Simulation summary

formula	symmetry	system	experiment	method	remark	result
rocksalt strontium sulfide	-	+1.2% uniaxial strain along [111]	-	optB88-vdW	-	hole conductivity effective mass (directional harmonic mean) 0.543 mₑ; strain energy Es 0.875 meV/atom; σ (uniaxial, tension positive) 0.853 GPa
L12 PdCu₃	No. 221	-	-	r2SCAN	doubtful	mean Fermi velocity ⟨vF⟩ 7.308 10⁵ m/s
TaVC2	P-6m2	-	-	PET-MAD-S 1.6 (machine-learned potential)	-	bulk modulus B 231 GPa
lead telluride (PbTe)	No. 225	on the lattice of CaTe	unstrained PbTe (rocksalt, Fm-3m): smallest direct gap = 0.32 eV (300 K, direct)	revPBE	-	calculated smallest direct gap 0.828 eV
W2Mo	P-3m1	-	-	r2SCAN	-	electron-phonon resistivity at 300 K 5 micro-ohm cm
AlB2-type yttrium diboride	-	-0.75% biaxial strain in the (10-10) plane	unstrained YB2 (P6/mmm): resistivity = 39 μΩ cm (298 K)	PBEsol	-	electron-phonon resistivity at 300 K 13 micro-ohm cm
HfSiC₂	No. 156	+3% uniaxial strain along [1-100]	-	LDA	-	calculated smallest direct gap 1.574 eV
ε-cobalt monosilicide	-	-	bulk modulus = 207 GPa	PET-OMAD-S (machine-learned potential)	-	bulk modulus B 226 GPa
hafnon (hafnium silicate)	-	-	volume = 10.73 Å³/atom (diffraction)	PET-OMat-S (machine-learned potential)	-	mean atomic volume 11 Å^3/atom
rocksalt rubidium iodide	-	-	volume = 49.21 Å³/atom (diffraction)	PBE+D3(BJ)	-	mean atomic volume 49 Å^3/atom
Al₄PAs₃	No. 121	-	-	PET-OMAD-S (machine-learned potential)	-	G_Hill 37.35 GPa; E_VRH 95.31 GPa; elastic constant C11 103.9 GPa; elastic constant C12 54.30 GPa; elastic constant C13 54.45 GPa; elastic constant C33 103.8 GPa
B₂NP	No. 115	-1.5% biaxial strain in the (001) plane, other dimensions held	-	PBEsol	doubtful	CBM effective mass 0.30 mₑ